Calculated properties

trigonal In1 K3 Nb2 O8 (P-3m1, No. 164) by r²SCAN => formation energy -2.45 eV per atom
Ga3AlNAs3 (P3m1) by optB88-vdW => formation energy -0.24 eV per atom
tetragonal Ca1 Cl4 Cs1 Rb1 (I4mm, No. 107) by LDA => formation energy -2.41 eV per atom
trigonal As1 In4 N1 P2 (P3m1, No. 156) by LDA => formation energy -0.06 eV per atom
Ca2AgCd (Fm-3m) by r²SCAN => formation energy -0.30 eV per atom
D019 MoCo3 by PET-OMat-S (machine-learned potential) => formation energy -0.07 eV per atom [lab value: formation enthalpy -21.2 kJ/mol (298 K, solid-electrolyte emf data)]
triclinic Hg1 In2 Se1 Te3 (P1, No. 1) by r²SCAN => formation energy -0.45 eV per atom
hexagonal Fe1 In1 (P6/mmm, No. 191) by PBEsol => formation energy 0.10 eV per atom
orthorhombic Si6 Ta1 V2 (C222, No. 21) by MACE-MPA-0 (machine-learned potential) => formation energy -0.47 eV per atom
tetragonal Cu1 Rh5 (P4/mmm, No. 123) by MS-PBEl => formation energy 0.04 eV per atom
monoclinic Bi1 S2 Sb1 Te1 (P2/m, No. 10) by rVV10 => formation energy -0.28 eV per atom
tetragonal La2 Ru1 Se1 (P4/mmm, No. 123) by r2SCAN+SOC => formation energy -1.10 eV per atom
monoclinic Cd3 Pb1 Se4 Sn2 Te2 (C2, No. 5) by LDA (remark: doubtful: it includes the strain energy of another functional's geometry) => formation energy -0.37 eV per atom
tetragonal Cu1 O4 Sr2 (I4/mmm, No. 139) by HSE06 => formation energy -1.66 eV per atom
cubic Ir1 Re3 (Pm-3m, No. 221) by PBEsol => formation energy -0.10 eV per atom
tetragonal Br2 P1 Sb1 Sr4 (I-4m2, No. 119) by r²SCAN => formation energy -1.81 eV per atom
monoclinic Ba1 Nb1 O6 Sc1 Sr1 (Cm, No. 8) by r²SCAN => formation energy -3.42 eV per atom
hexagonal Rh1 Ru2 (P-6m2, No. 187) by r²SCAN => formation energy 0.01 eV per atom
orthorhombic Si1 Y1 Zn2 (Amm2, No. 38) by r2SCAN+SOC => formation energy -0.42 eV per atom
monoclinic Ge5 Si1 Sn6 (Cm, No. 8) by PBEsol (remark: doubtful: it relaxed to a cell whose proportions differ from the given one's by over 8%) => formation energy 0.04 eV per atom
monoclinic O5 Ta1 V1 (C2/c, No. 15) by PBEsol => formation energy -2.63 eV per atom
monoclinic Al3 In1 P4 (Cm, No. 8) by PET-OMAD-S (machine-learned potential) => formation energy -0.46 eV per atom
tetragonal Ag2 Cd1 Ge1 Se4 (I-4, No. 82) by r²SCAN => formation energy -0.38 eV per atom
tetragonal Ga1 Si1 Ti4 (I422, No. 97) by BEEF-vdW => formation energy -0.47 eV per atom
tetragonal Ag3 Li1 Pd2 Y6 (I4mm, No. 107) by BEEF-vdW => formation energy -0.44 eV per atom
Bi4SeTe5 (C2/m) by PET-OMat-S (machine-learned potential) => formation energy -0.18 eV per atom
orthorhombic Ba2 Ga4 In1 Mg1 Zn2 (C222, No. 21) by OFR2 => formation energy -0.41 eV per atom
orthorhombic As4 Ga5 P1 (Imm2, No. 44) by HSE06 => formation energy -0.47 eV per atom
chalcopyrite CdSnSb2 by LDA => formation energy 0.00 eV per atom
orthorhombic Ge1 Hf1 Pd1 Si1 (Pmn2_1, No. 31) by PBEsol => formation energy -0.47 eV per atom
orthorhombic At2 H4 Li3 Na3 (C222, No. 21) by PET-MAD-S 1.6 (machine-learned potential) => formation energy -0.62 eV per atom
Hg2Mg3S4Se (R3m) by mBEEF (remark: doubtful: it includes the strain energy of another functional's geometry) => formation energy -1.02 eV per atom